GaSbTe in No. 62 by r²SCAN+rVV10 → D<sub>calc</sub> 5.65 g cm⁻³, energy relative to competing phases 34 meV/atom, crystal binding energy relative to isolated atoms 3.02 eV per atom
α-B in R-3m by diffusion Monte Carlo on cohesion (with LDA's fixed nodes) → E<sub>coh</sub> (DMC) 6.011 eV per atom [experimental value: B (phase not stated): cohesive energy 5.85 eV per atom (enthalpy of atomization)]
MgCoGa in No. 74 by PBEsol → atomic volume 14.2 Å^3/atom
rock-salt CaS in Fm-3m by r²SCAN+rVV10 → rigidity modulus 44 GPa, Young's modulus E 108 GPa
LiCu2AsS4 in I-42m by AFQMC on cohesion (against r²SCAN) → auxiliary-field quantum Monte Carlo correction to the cohesive energy 0.01 eV per atom
Tm<sub>5</sub>Co<sub>2</sub>Ag in No. 140 by r2SCAN → atomic volume 22.1 Å^3/atom
V3Se4 in C2/m by r²SCAN+rVV10 → atomic volume 19.1 Å^3/atom [experimental value: volume 18.24 Å³/atom (diffraction)]
Cs<sub>2</sub>TaCl<sub>6</sub> in No. 225 by r2SCAN → calculated E<sub>gap</sub> 0.25 eV
cubic BaSnO<sub>3</sub> in No. 221 by r2SCAN → ε<sub>elec</sub> from r2SCAN 4.35 [experimental value: electronic permittivity 3.3 (cubic perovskite, single crystal)]
Cd<sub>2</sub>Ge<sub>2</sub>As<sub>3</sub>P in No. 5 by GW (G0W0@r²SCAN) → calculated E<sub>gap</sub> 0.67 eV
Fe<sub>2</sub>MnAl in No. 139 by r2SCAN → magnetisation μ<sub>0M</sub> 0.00 T, absolute value of the spin polarization at E<sub>F</sub> 0.00 % [experimental value: Fe2MnAl (Fm-3m): saturation moment per atom 0.3425 μB (2 K, spontaneous magnetization)]
Ta<sub>4</sub>Mn<sub>3</sub>Os(0 1 0) in No. 47, NM calculation by r2SCAN → surface energy per unit area 3.04 J m⁻²
ZnMoN<sub>2</sub> in No. 186 by r2SCAN → rigidity modulus 125 GPa, Young's modulus E 323 GPa
P<sub>4</sub>O<sub>7</sub>Se(0 1 -1) in No. 2 by r²SCAN+rVV10 → surface energy per unit area 0.12 J m⁻²
LiWO<sub>3</sub> in No. 161 by r2SCAN → D<sub>calc</sub> 7.63 g cm⁻³, energy relative to competing phases 40 meV/atom, crystal binding energy relative to isolated atoms 5.88 eV per atom, N(E<sub>F</sub>) 0.27 per eV per atom
hcp Zr by r2SCAN → formation enthalpy 0.01 eV per atom
Zr<sub>2</sub>V<sub>2</sub>C<sub>3</sub> in No. 12, temperature: 300 by Boltzmann equation in PET-MAD, on a structure that the potential relaxed and DFT didn't → phonon ⟨Γ/ω⟩ at 300 K (MLIP, BTE) 0.43 %, relative coherence contribution to the lattice thermal conductivity at 300 K (BTE, machine-learned potential) 0.26 %, 4-phonon scattering normalised by total scattering for heat-transporting modes at 300 K (phonon Boltzmann equation, MLFF) 4.1 %, Λ at κ<sub>cum</sub>/κ<sub>L</sub> = 0.5 (MLP-based phonon BTE, 300 K) 66.8 nm
RbHSeO3 in P-1 by r2SCAN → atomic volume 15.7 Å^3/atom
SrNiAl<sub>4</sub>Si<sub>2</sub> in No. 123 by r2SCAN → formation enthalpy -0.42 eV per atom
Sr<sub>3</sub>NiNb<sub>2</sub>O<sub>9</sub> in No. 164 by r2SCAN → formation enthalpy -2.96 eV per atom
MoAlB MAB phase in Cmcm by r2SCAN → atomic volume 11.6 Å^3/atom [experimental value: volume 11.61 Å³/atom (diffraction)]
In<sub>5</sub>P<sub>3</sub>S<sub>3</sub> in No. 8 by r²SCAN+rVV10 → bulk modulus B 44 GPa
Cr3S4-type Co<sub>3</sub>Se<sub>4</sub> by r²SCAN+rVV10 → largest site-resolved magnetic moment 2.04 μB, magnetisation μ<sub>0M</sub> 0.00 T, absolute value of the spin polarization at E<sub>F</sub> 0.00 %, FM stabilisation energy against the most favourable competing order -63 meV per magnetic atom
Sc<sub>6</sub>Ni<sub>2</sub>Rh(1 0 0) in No. 71, NM calculation by r2SCAN → surface energy per unit area 1.60 J m⁻²
La8Ge5Te in I-4 by r2SCAN → net magnetization 0.00 μB per atom
Ba<sub>2</sub>H<sub>3</sub>I in No. 164 by diffusion Monte Carlo on cohesion (with LDA's fixed nodes) → E<sub>coh</sub> (DMC) 3.13 eV per atom
Ta4NiGa in P4/mcc, (332) surface, no spin by r2SCAN → surface energy per unit area 2.79 J m⁻²
FeSiB in No. 63 by r2SCAN → atomic volume 10.0 Å^3/atom
CuZn2AlTe4 in I-42m by AFQMC on the volume (with the RPA's size correction and r²SCAN's curve) → bulk modulus K calculated with AFQMC 47.8 GPa, V<sub>0</sub> (AFQMC) 27.85 Å^3/atom
CoPt<sub>3</sub>O<sub>6</sub> in No. 65 by r2SCAN → largest site-resolved magnetic moment 2.60 μB, magnetisation μ<sub>0M</sub> 0.00 T, FM stabilisation energy against the most favourable competing order -6 meV per magnetic atom
NaBaAlH<sub>6</sub> in No. 62 by r2SCAN → bulk modulus B 34 GPa
PdAuO<sub>2</sub> in No. 10 by HSE06 with spin-orbit coupling → difference between the direct and fundamental band gaps (HSE06+SOC) 0.47 eV, spin–orbit lowering of the HSE06 gap E<sub>g</sub> 0.09 eV